Calculated properties

Crystal & Symmetry & System & observed & Theory & Remark & Result \\
\hline
C$_{8}$H$_{8}$N$_{18}$O$_{8}$ & P-1, triclinic & - & volume 10.31 Å³/atom (85 K, diffraction) & r²SCAN+D4 & - & average volume per atom 10.1 Å^3/atom \\
Fe4TiSi3 & P4/mmm & - & - & MACE-MPA-0 (machine-learned potential) & - & formation energy per atom -0.57 eV atom⁻¹ \\
Co$_{4}$IrRhSi$_{2}$ & P-4m2, tetragonal & - & - & r2SCAN & doubtful: it relaxed to a cell whose proportions differ from the given one's by over 8% & average volume per atom 11.8 Å^3/atom \\
Pb$_{3}$Zn$_{5}$S$_{6}$Te$_{2}$ & P3m1, trigonal & at the lattice parameters of Cd$_{3}$Zn$_{5}$S$_{6}$Te$_{2}$ & - & r²SCAN+rVV10+SOC & - & electron effective mass m* 0.66 m₀ \\
CuGa2PSe2 & I-4m2 & on the lattice of CuGa2AsSe2 & - & WC & - & theoretical energy band gap 0.00 eV \\
Zn$_{3}$Se$_{2}$Te & P31m, trigonal & - & - & N12 & - & hole eff. mass (directional harmonic avg.) 0.262 m₀ \\
C2H6N10S2 & P-1 & at 3 GPa & - & r²SCAN+D3(BJ)-ATM & - & theoretical direct gap E$_{g}$,dir 2.260 eV \\
chalcopyrite MgSiP2 & I-42d & -4.5% uniaxial strain along [110] & - & r2SCAN & - & hole eff. mass (directional harmonic avg.) 0.450 m₀; E$_{strained}$ − E$_{unstrained}$ 12.52 meV atom⁻¹; longitudinal stress in uniaxial tension (+) or compression (−) -4.320 GPa \\